[DFT-HSE06] Bi2O3 (C2/c): calculated smallest direct gap = 3.29 eV [measured: Bi2O3 (β, tetragonal, P-421c): band gap = 2.58 eV]
[DFT-HSE06] N2 Na1 Nb1 (R-3m): calculated smallest direct gap = 2.23 eV
[DFT-HSE06] Br1 Cl5 V3 (P31m): calculated smallest direct gap = 4.12 eV
[PBE0] rocksalt AgF (Fm-3m): calculated smallest direct gap = 3.81 eV [measured: smallest direct gap = 4.63 eV (single crystal, direct transition at zone centre)]
[r2SCAN+D4] C1 N2 O1 S2 (P2_1/m): calculated smallest direct gap = 1.51 eV
[DFT-HSE06] AlThNbO6 (Cm): calculated smallest direct gap = 4.84 eV, crystal density = 6.42 g/cc, energy above the lowest-energy combination of other phases = 56 meV per atom
[DFT-HSE06] Ca2 S4 Sn1 Sr1 (Cm): calculated smallest direct gap = 1.08 eV
[DFT-r2SCAN] Cu1 K1 S3 Th1 (Cmcm): calculated smallest direct gap = 2.28 eV [measured: optical gap = 2.95 eV (at an unstated temperature, by optical spectroscopy)]
[DFT-HSE06] O2 Sr1 (I4/mmm): calculated smallest direct gap = 4.68 eV
[DFT-HSE06] BaCuO2 (Cmcm): calculated smallest direct gap = 3.14 eV, crystal density = 5.93 g/cc
[DFT-HSE06] Lu2 O2 Se1 (P-3m1): calculated smallest direct gap = 3.08 eV, crystal density = 9.37 g/cc, energy above the lowest-energy combination of other phases = -66 meV per atom
[DFT-r2SCAN] S2 Tb1 (P2_1/c) (remark: 4f levels left out): calculated smallest direct gap = 1.43 eV
[DFT-HSE06] Ga1 O2 Tl1 (Cmce): calculated smallest direct gap = 3.30 eV
[DFT-HSE06] delafossite CuAlO2 (R-3m): calculated smallest direct gap = 3.97 eV
[DFT-HSE06] In1 K2 Te4 Tl1 (I-4): calculated smallest direct gap = 1.58 eV, crystal density = 4.44 g/cc, energy above the lowest-energy combination of other phases = 46 meV per atom
[DFT-HSE06] Cl3 Tl1 Yb1 (Pnma): calculated smallest direct gap = 2.57 eV
[r2SCAN+U+rVV10] α-MoCl5: calculated smallest direct gap = 0.89 eV
[r2SCAN+U+rVV10] Cl4 I2 Nb1 W1 (P-1): calculated smallest direct gap = 0.60 eV
[r2SCAN+rVV10] Cl2 K1 Tl1 (P4/mmm): calculated smallest direct gap = 3.04 eV
[DFT-PBE] Bi2 O6 Te1 (Cmce): calculated smallest direct gap = 1.31 eV
[PBE+D3] Cl3 H4 Si2 (P1): calculated smallest direct gap = 2.81 eV
[r2SCAN+rVV10] RuOCl2·2H2O (C2/m): calculated smallest direct gap = 0.93 eV
[DFT-HSE06] bromide of Millon's base (Hg2NBr): calculated smallest direct gap = 1.66 eV
[DFT-HSE06] ordered AlAs0.5P0.5 (P-4m2): calculated smallest direct gap = 2.12 eV
[DFT-HSE06] Ca1 F6 Li1 Y1 (C2/c): calculated smallest direct gap = 9.66 eV
[DFT-HSE06] Cs1 F6 I1 (Fm-3m): calculated smallest direct gap = 5.45 eV
[DFT-HSE06] scheelite-type BaMoO4: calculated smallest direct gap = 5.58 eV [measured: optical gap = 4.47 eV (scheelite, powder, ball-milled 30 min at 850 rpm, crystallite size 27 nm, UV-Vis absorption)]
[DFT-HSE06] K1 O2 Tb1 (R-3m) (remark: 4f levels left out): calculated smallest direct gap = 5.69 eV
[HSE06+D3] α-TiNBr (Pmmn): calculated smallest direct gap = 1.59 eV, crystal density = 4.49 g/cc
[DFT-PBE] In2 O4 W1 (C2/c): calculated smallest direct gap = 2.41 eV
[PBE0] Al1 O8 Rb1 W2 (P-3m1): calculated smallest direct gap = 7.19 eV, crystal density = 4.84 g/cc
[DFT-r2SCAN] SrZrO3 (R-3): calculated smallest direct gap = 5.42 eV